Computed values

Experiment gives unstrained Tl3SbS3 (R3m) a band gap of 1.78 eV (optical spectroscopy). Tl3SbS3 [Cm, monoclinic] (on the lattice of In3SbS3) was studied in hybrid DFT (HSE06), where its computed band gap equals 0.00 eV.

Within DFT (LDA), AgAlGeSe2S2 [C2, monoclinic] is found to have an energy of formation of -0.54 eV/atom.

WRhCu4 [F-43m, cubic] was studied in SCAN, where its density of states within about 0.2 eV of the Fermi level equals 0.582 states/eV per atom.

SrZnGa [P63/mmc, hexagonal] was studied in hybrid DFT (HSE06) (remark: doubtful: it relaxed to a cell whose proportions differ from the given one's by over 8%), where its volume equals 25.1 Å³/atom.

MgHf2Pd3 [P4/mmm] was studied in DFT (r2SCAN), where its volume equals 17.6 Å³/atom.

Experiment gives unstrained ZrTe (P-6m2) a volume of 23.68 Å³/atom (diffraction). WC-type ZrTe (+1.6% biaxial strain in the (10-10) plane) was studied in DFT (PBEsol), where its volume equals 23.7 Å³/atom.

Within BLYP, LiIrTe2 [P-3m1, trigonal] (+6.75% shear strain between [11-20] and [1-100]) is found to have a computed band gap of 0.00 eV.

HfMo2Si6 [C222, orthorhombic] was studied in MS1, where its energy of formation equals -0.30 eV/atom.

Within DFT (r2SCAN), InGa2P3 [I-4m2, tetragonal] (+3% biaxial strain in the (001) plane) is found to have a volume of 22.6 Å³/atom.

LiLa2NbO6 [R3, rhombohedral] was studied in HSE06+BSE (remark: doubtful), where its binding energy of the lowest direct exciton equals 0.843 eV, its energy of the lowest bright exciton equals 4.387 eV and its refractive index at 589 nm with excitons equals 2.281.

Within DFT (r2SCAN), In2SbAlP3As [Pm, monoclinic] is found to have a volume of 25.4 Å³/atom.

Cs2SrMgBi2 [P-4m2] was studied in SevenNet-l3i5 (machine-learned potential), where its bulk modulus equals 10 GPa.

Within mBEEF, V5Ge [Cmmm] (at 15 GPa) is found to have a density of states within about 0.2 eV of the Fermi level of 0.817 states/eV per atom.

ZrV2C2 [Immm, orthorhombic] (on the lattice of ZrTa2C2) was studied in hybrid DFT (HSE06), where its density of states within about 0.2 eV of the Fermi level equals 0.286 states/eV per atom.

Pb3SiO6 [R-3] was studied in M11, where its computed band gap equals 6.03 eV.

Cu3Sn2S2 [R-3m, rhombohedral] (on the lattice of Pd3Sn2S2) was studied in hybrid DFT (HSE06), where its computed band gap equals 0.00 eV.

Within DFT (PBEsol), Ga3P2As [P3m1] (-3% biaxial strain in the (0001) plane) is found to have a computed band gap of 0.87 eV.

Within hybrid DFT (HSE06), CaCuZn2 [R3m] is found to have a volume of 20.6 Å³/atom.

Experimentally, unstrained MgGeO3 (Pbca) has an optical gap of 5.68 eV (polycrystal, 295 K, diffuse reflectance). Within HSE06+D3, MgGeO3 [P21/m, monoclinic] (+3.6% biaxial strain in the (001) plane) is found to have a computed smallest direct gap of 4.971 eV, an energy relative to the unstrained cell of 24.03 meV/atom and a mean in-plane stress, positive in tension of 8.899 GPa.

Nb2AlC [R-3m, rhombohedral] was studied in DFT (PBEsol) (remark: without LO-TO splitting), where its top optical phonon equals 667 cm-1.

SnPS3 [R-3, rhombohedral] (-2% uniaxial strain along [11-20]) was studied in GW (G₀W₀@PBE), where its computed band gap equals 2.16 eV.

Mo2GaC MAX phase (+1% biaxial strain in the (0001) plane) was studied in DFT (r2SCAN), where its density of states within about 0.2 eV of the Fermi level equals 0.545 states/eV per atom, its energy relative to the unstrained cell equals 1.622 meV/atom and its mean in-plane stress, positive in tension equals 2.039 GPa.

Within PBEsol on HSE06 bands with spin–orbit coupling, BeZn2SeTe2 [P3m1, trigonal] is found to have an electron mobility at 300 K (mean over directions) of 736.2 cm²/(V s), an electron mobility at 300 K (in the basal plane) of 715.8 cm²/(V s), an electron mobility at 300 K (along c) of 777.2 cm²/(V s), a hole mobility at 300 K (mean over directions) of 182.5 cm²/(V s), a hole mobility at 300 K (in the basal plane) of 253.4 cm²/(V s) and a hole mobility at 300 K (along c) of 40.87 cm²/(V s).

Within DFT (PBEsol), Cu3Ir4Ga2 [P-3m1, trigonal] is found to have a density of states within about 0.2 eV of the Fermi level of 0.781 states/eV per atom, a shear modulus (Hill average) of 70.22 GPa, a Young's modulus (Hill average) of 192.3 GPa, an elastic constant C11 of 381.7 GPa, an elastic constant C12 of 189.2 GPa and an elastic constant C13 of 164.4 GPa.